Simulation summary

With r²SCAN+SOC, we obtain for trigonal WTiC in #156 a density of states within about 0.2 eV of the Fermi energy of 0.230 states/eV per atom and a ⟨v_F⟩ of 2.266 10⁵ m/s.

Calculations on rhombohedral NaNCO in #160 (at 5 GPa) with LDA yield a volume of 11.5 A^3/atom. Experiment gives NaNCO (R3m) at ambient pressure a volume of 13.93 Å³/atom (diffraction).